First-principles data

Sc4InBAs6 (space group P3m1)
functional: r2SCAN+rVV10
remark: doubtful: the gap is so narrow that the bands may be inverted
hole effective mass m_h* harmonically averaged over directions: 0.352 m_0

ordered W0.25Mo0.75S1.75Se0.25 (space group P3m1), -1% biaxial strain in the (0001) plane
functional: PBE+D3(BJ)
computed lowest direct band-gap energy E_dir: 1.302 eV

LuLaFe4 (space group F-43m)
functional: r2SCAN+rVV10
magnetic moment per atom: 1.34 μB/atom

AlPt3 (space group Pm-3m)
functional: r2SCAN
density of states within about 0.2 eV of the Fermi energy: 0.651 states/eV per atom
Fermi-surface average of v_F: 4.017 10⁵ m/s

RuCuAl (space group Imma)
functional: PBEsol
theoretical density: 7.681 g/cm3
mean nearest-neighbour (NN) spacing: 2.519 Å
unit-cell parameter a: 4.604 Å
lattice parameter b: 5.047 Å
c lattice constant: 7.129 Å
⟨d⟩ from the Ru site to its 6 NNs: 2.487 Å

YB6 (yttrium hexaboride) (space group Pm-3m)
functional: LDA
atomic volume: 9.4 Å³ per atom

InGaO3 (space group R3c), +1.6% biaxial strain in the (0001) plane, other dimensions held
functional: PBEsol
wavenumber of the lowest-lying optical phonon at the Brillouin zone centre (negative if imaginary): 127.0 cm-1

metacinnabar (mercuric sulfide)
functional: PBEsol
K_0: 60 GPa
measured: HgS (α (cinnabar), P3121): bulk modulus 19.4 GPa (298 K)

Ni3Zn3Ge2 (space group Pmm2), +3.38% shear strain between [001] and [010]
functional: LDA+SOC
density of states within about 0.2 eV of the Fermi energy: 0.369 states/eV per atom
strain energy: 2.253 meV per atom
shearing stress: 1.749 GPa

GaAl2P3 (space group P3m1)
functional: PBE
unit-cell parameter a: 3.893 Å
c lattice constant: 9.534 Å
theoretical density: 2.874 g/cm3
mean nearest-neighbour (NN) spacing: 2.382 Å

CoCuAl2 (space group P-6m2)
functional: EAM (force field)
remark: doubtful: it relaxed to a cell whose proportions differ from the given one's by over 8%
wavenumber of the lowest-lying optical phonon at the Brillouin zone centre (negative if imaginary): 65.04 cm-1

V6GaGe (space group Pm-3), +1% biaxial strain in the (001) plane
functional: PBEsol
density of states within about 0.2 eV of the Fermi energy: 1.611 states/eV per atom
maximum local spin moment: 0.000 μB
strain energy: 1.067 meV per atom
average in-plane stress (σ_xx + σ_yy)/2 (tensile > 0): 1.619 GPa

GeSi2 (space group P3m1), -2.4% biaxial strain in the (11-20) plane
functional: GFN1-xTB (tight binding)
atomic volume: 22.1 Å³ per atom

ZrO2 (zirconium oxide) (space group Pca2_1)
functional: HSE06@PBE
computed bandgap energy: 5.83 eV
measured: ZrO2 (phase not stated): band gap 5.8 eV

Re2O4Cl5 (space group P1), +1.5% biaxial strain in the (001) plane
functional: r2SCAN+rVV10
atomic volume: 21.7 Å³ per atom
measured: unstrained Re2O4Cl5 (P1): volume 22.82 Å³/atom (diffraction)

ordered SnS1.5Se0.5, 2D form
functional: HSE06@PBE
computed bandgap energy: 1.81 eV

Ti3MoSi3Ge (space group Pmm2), -2.4% biaxial strain in the (001) plane
functional: PBEsol
unit-cell parameter a: 3.415 Å
lattice parameter b: 4.316 Å
c lattice constant: 7.725 Å
theoretical density: 5.782 g/cm3
mean nearest-neighbour (NN) spacing: 2.565 Å
shortest bond length from Ge to its first coordination sphere: 2.611 Å

Sc2O3 (scandium(III) oxide) (space group R3m), -1% uniaxial strain along [1-100]
functional: PBEsol
mean transverse normal strain: 0.403 %

NaMoN3 (space group Pm-3m)
functional: PBEsol
remark: doubtful: it includes the strain energy of another functional's geometry
formation energy per atom: -0.02 eV per atom

ZnSiN2 (zinc silicon nitride) (space group P3m1)
functional: PBEsol
hole effective mass m_h* harmonically averaged over directions: 0.616 m_0
G_VRH: 94.31 GPa
Young's modulus (Voigt–Reuss–Hill average): 241.6 GPa
C11: 319.4 GPa
C12: 125.4 GPa

ScS (scandium monosulphide) (space group Fm-3m), on the lattice of LaS
functional: LDA
K_0: 10 GPa

NiAl7 (space group C2/m), -0.75% biaxial strain in the (001) plane
functional: r2SCAN
atomic volume: 14.8 Å³ per atom

MgZn2O3 (space group Cm), +1.5% biaxial strain in the (001) plane
functional: LDA
longest Mg–neighbour distance in the first coordination sphere: 1.964 Å
(001) out-of-plane strain: -1.825 %

Ni2OSI2 (space group Pmm2), +2.4% shear strain between [010] and [001]
functional: LDA
density of states within about 0.2 eV of the Fermi energy: 0.547 states/eV per atom

PtSe2 (platinum(IV) selenide), 2D form, +4% uniaxial strain in its plane, at right angles to a shortest lattice vector, other dimensions held
functional: LDA
ionization potential (IP): 5.83 eV

CaSO4 (calcium sulphate) (space group F-43m), -2% uniaxial strain along [111]
functional: r2SCAN
wavenumber of the lowest-lying optical phonon at the Brillouin zone centre (negative if imaginary): -35.17 cm-1
ε_∞ (isotropic average): 1.778
polarization-averaged long-wavelength refractive index: 1.334
birefringence n_∥ − n_⊥ relative to the optic axis: -0.003
measured: unstrained CaSO4 (anhydrite, Cmcm): electronic permittivity 2.5 (polycrystal, at optical frequencies), size of the birefringence 0.043 (single crystal, at 589 nm); unstrained CaSO4 (phase not stated): refractive index 1.57 (single crystal, visible region)

AlSb (aluminium antimonide), +1.6% uniaxial strain along [110]
functional: PBE
remark: without LO-TO splitting
highest phonon wavenumber at q = 0 (without LO–TO splitting): 305 cm-1
measured: unstrained AlSb (F-43m): highest zone-centre phonon 319 cm⁻¹ (infrared reststrahlen reflectivity)

Cs2LiSbBr6 (space group Amm2)
functional: PET-MAD-S 1.6 (machine-learned potential)
wavenumber of the lowest-lying optical phonon at the Brillouin zone centre (negative if imaginary): 24.02 cm-1

Mn4CoBi2 (space group I4/mcm)
functional: PBE
computed E_CBM − E_VBM over the mesh k-points only (may exceed the true E_g, taken as 0 if below 0.1 eV): 0.00 eV

Hf2TiVN4 (space group P4mm), at 2 GPa
functional: CHGNet 0.3.0 (machine-learned potential)
atomic volume: 10.5 Å³ per atom

NbTa2ReSe8 (space group P3m1)
functional: rev-vdW-DF2
atomic volume: 21.6 Å³ per atom

NiMo (space group P2/m)
functional: PBE
⟨d⟩ from the Mo site to its 12 NNs: 2.670 Å